Calculated properties

[r²SCAN] monoclinic Cl4 K2 Rb1 Tl1 [P2/m, #10] (remark: without LO-TO splitting): highest-frequency Γ mode without LO–TO splitting = 150 cm⁻¹
[r²SCAN] monoclinic BaBiO3 [C2/m], +1% biaxial strain in the (001) plane: computed lowest direct band-gap energy E_dir = 1.277 eV
[GGA-PBEsol] Sc4AsSe3 [Cmmm], +1% biaxial strain in the (001) plane (remark: without LO-TO splitting): highest-frequency Γ mode without LO–TO splitting = 264 cm⁻¹
[GGA-PBEsol] orthorhombic Au1 Hf2 Ni1 [Amm2, #38]: density of states within about 0.2 eV of the Fermi energy = 0.981 states/eV per atom, mean carrier speed at the Fermi energy = 2.397 10⁵ m/s, direction-averaged Drude plasma frequency = 3.194 eV, mean ρ0 × λ over crystal directions = 14.29 10⁻¹⁶ Ω m²
[r²SCAN] rhombohedral As2 Ca1 Cu4 [R-3m, #166]: formation enthalpy = -0.41 eV atom⁻¹
[r²SCAN] LiGaO2 [I41/amd] (remark: doubtful: two programs disagree under PBEsol): lattice contribution to the c-axis thermal conductivity at 300 K = 8.678 W/m-K; vs lab value: LiGaO2 (Pna21): thermal conductivity 17 W/(m K) (single crystal, 295 K, 3-omega)
[GW (G₀W₀@PBEsol)] orthorhombic N2 O1 Si2 [Cmc2_1, #36], -1.6% isotropic strain within the (100) plane: computed energy band gap = 7.31 eV
[PET-MAD-S 1.6 (machine-learned potential)] trigonal Cd4 Mg2 Se1 Te5 [P3m1, #156]: min. optical phonon freq. at Γ (imag. as negative) = 17.15 cm⁻¹
[HISS] rhombohedral Ag5 Pt3 [R-3m, #166]: computed energy band gap = 0.00 eV
[r²SCAN] monoclinic Ba3 Cd2 Rh6 Zn1 [C2/m, #12]: ρ_calc = 7.342 g/cm^3, mean NN distance = 2.680 Å, lattice constant a = 7.945 Å, length of lattice vector b = 13.77 Å, unit-cell edge length c = 6.064 Å, cell angle beta (conventional cell) = 115.8 °
[GGA-PBEsol] monoclinic In1 La1 Rb2 S4 [P2/m, #10]: min. optical phonon freq. at Γ (imag. as negative) = 54.22 cm⁻¹
[GGA-PBEsol] monoclinic Al1 As2 Ga3 In1 Sb3 [Cm, #8], external pressure of 3 GPa: min. optical phonon freq. at Γ (imag. as negative) = 31.72 cm⁻¹
[r²SCAN] Cu3AlS4 [I-42m] (remark: without LO-TO splitting): highest-frequency Γ mode without LO–TO splitting = 429 cm⁻¹
[GGA-PBEsol] CuAgIn2Se2Te2 [P1], +0.75% shear strain between [010] and [100]: energy difference ΔE with respect to the unstrained lattice = 0.118 meV atom⁻¹, shearing stress (τ) = 0.178 GPa
[SevenNet-0 (machine-learned potential)] orthorhombic Fe1 Nb11 [Immm, #71]: min. optical phonon freq. at Γ (imag. as negative) = 70.27 cm⁻¹
[GGA-PBEsol] monoclinic C1 Ca2 Ge2 Mn2 [C2/m, #12]: min. optical phonon freq. at Γ (imag. as negative) = 123.0 cm⁻¹
[CHGNet 0.3.0 (machine-learned potential)] Co3Ge [I4/mmm]: average volume per atom = 11.2 Å³/atom
[PET-OMat-S (machine-learned potential)] trigonal C3 Cr1 Si1 Ta1 [P3m1, #156] (remark: without LO-TO splitting): highest-frequency Γ mode without LO–TO splitting = 716 cm⁻¹
[GGA-PBEsol] cubic Ge2 In2 Te7 [Fd-3m, #227]: density of states within about 0.4 eV of the Fermi energy = 0.800 states/eV per atom
[r²SCAN] BeHg3Te4 [I-42m]: average volume per atom = 31.7 Å³/atom
[r²SCAN] monoclinic Cu1 Ni1 [C2/m, #12]: density of states within about 0.4 eV of the Fermi energy = 1.072 states/eV per atom, frequency of the highest optical mode at Γ in the computed cell = 293.6 cm⁻¹
[TPSS] tetragonal Cu1 Ga1 Mo4 [I422, #97] (remark: doubtful: it includes the strain energy of another functional's geometry): formation enthalpy = 0.15 eV atom⁻¹
[r2SCAN+rVV10] monoclinic Pt2 S5 Se1 Zr1 [Cm, #8]: min. optical phonon freq. at Γ (imag. as negative) = 44.32 cm⁻¹
[r²SCAN] InGaSSe2 [Cc], -1.5% biaxial strain in the (010) plane, other dimensions held: min. optical phonon freq. at Γ (imag. as negative) = 50.01 cm⁻¹, mean electronic dielectric constant ε∞ = 6.441, long-wavelength index of refraction (isotropic average) = 2.538